First-principles data

We ran r²SCAN+rVV10 on CaHfCu₂ (#123) and found that its theoretical band gap is 0.00 eV.

We ran HISS on T′-phase lanthanum cuprate (biaxial ε∥ = -1.5%, (100) plane) and found that its lowest optical phonon at the zone centre (negative if imaginary) is 133.2 cm⁻¹.

When Sc₆TeO₁₂ (#148) is calculated with GGA-PBEsol, the density is 4.581 g/cm³, the mean distance to the nearest neighbour is 1.996 Å, the lattice constant a is 9.219 Å, the lattice constant c is 8.707 Å and the mean distance from Sc to its 7 nearest neighbours is 2.197 Å. As measured, it has a = 9.245, c = 8.734 Å (rhombohedral, 298 K, powder XRD).

We ran r²SCAN on Mg4Zn3O7 (I4/mmm) (-1.5% biaxial strain in the (001) plane) and found that its mean lattice thermal conductivity at 300 K is 13.86 W/(m K), its lattice thermal conductivity across the c axis at 300 K is 16.92 W/(m K) and its mean lattice thermal conductivity at 300 K with a single isotope of each element is 14.37 W/(m K).

We ran r²SCAN on Al3As2Sb (P31m) and found that its density is 3.911 g/cm³, its mean distance to the nearest neighbour is 2.492 Å, its lattice constant a is 7.136 Å, its lattice constant c is 6.789 Å and its mean distance from the Al site to its 4 nearest neighbours is 2.533 Å.

We ran r²SCAN on Y₂NO (#166) and found that its density is 6.077 g/cm³, its mean distance to the nearest neighbour is 2.407 Å, its lattice constant a is 3.422 Å, its lattice constant c is 16.80 Å and its mean distance from the Y site to its 6 nearest neighbours is 2.422 Å.

We ran AM05 on La₂NiZn (#38) (biaxial ε∥ = +1.5%, (001) plane) and found that its volume is 23.8 Å³/atom.

We ran HSE on MgNbIrZn (#216) and found that its electron effective mass is 0.42 m_e.

When Mo₂Cr₃Fe (#166) (uniaxial [11-20] strain of +3%, laterally clamped) is calculated with GGA-PBEsol, the lowest optical phonon at the zone centre (negative if imaginary) is 111.5 cm⁻¹.

When Mn2B2Si (Cmmm) (-2.4% biaxial strain in the (001) plane) is calculated with PET-OMat-S (machine-learned potential) (remark: doubtful: it relaxed to a cell whose proportions differ from the given one's by over 8%; without LO-TO splitting), the highest zone-center phonon is 908 cm-1.

We ran SevenNet-0 (machine-learned potential) on GeTiO₄ (#9) (biaxial ε∥ = -1%, (100) plane) and found that its energy relative to the unstrained cell is 0.210 meV/atom and its mean in-plane stress, positive in tension is -0.127 GPa.

When Ba₂HfS₂Se₂ (#139) (biaxial ε∥ = +1.2%, (001) plane) is calculated with SG4 (remark: without LO-TO splitting), the highest zone-center phonon is 336 cm-1.

We ran PBEsol+U on ordered Cd₀.₂₅Zn₀.₇₅Se (#115) (biaxial ε∥ = -0.75%, (110) plane) and found that its energy relative to the unstrained cell is 0.593 meV/atom and its mean in-plane stress, positive in tension is -0.532 GPa.

We ran HSE on HfMo2TiN2 (Pm) and found that its density of states within about 0.2 eV of the Fermi level is 0.336 states/eV per atom.

We ran PET-OMat-S (machine-learned potential) on BaAl2S4 (I422) and found that its formation energy is -1.50 eV/atom.

When AlP (aluminium phosphide) (#136) ((100)-plane biaxial strain: +3%, cell clamped out of plane) is calculated with r²SCAN (remark: without LO-TO splitting), the highest zone-center phonon is 426 cm-1.

When CaAgIn₅ (#123) is calculated with HSE, the density of states within about 0.2 eV of the Fermi level is 0.401 states/eV per atom.

We ran HSE on CsNa₂BiBr₆ (#146) (biaxial ε∥ = -1.2%, (0001) plane) and found that its theoretical smallest direct gap is 4.501 eV.

When ordered Al₀.₂₅In₀.₇₅P₀.₇₅Sb₀.₂₅ (#6) (uniaxially strained by -1.2% along [100]) is calculated with LDA, the energy relative to the unstrained cell is 0.668 meV/atom and the uniaxial stress, positive in tension is -0.689 GPa.

When In₃GaAl₂Sb₆ (#25) is calculated with GGA-PBEsol (remark: without LO-TO splitting), the highest zone-center phonon is 303 cm-1.

We ran PET-MAD-S 1.6+D3(BJ) (machine-learned potential) on SrN₃Br (#11) and found that its bulk modulus is 43 GPa.

We ran LDA on RhAl₂ (#63) and found that its volume is 13.7 Å³/atom.

We ran GGA-PBEsol on ordered Al₀.₂₅In₀.₇₅OF (#156) and found that its mean electronic relative permittivity is 3.252 and its long-wavelength refractive index (mean over directions) is 1.804.

When HfVW2 (Cmmm) (on the lattice of NbVW2) is calculated with optB88-vdW, the density of states within about 0.2 eV of the Fermi level is 0.995 states/eV per atom and the mean Fermi velocity is 4.068 10⁵ m/s.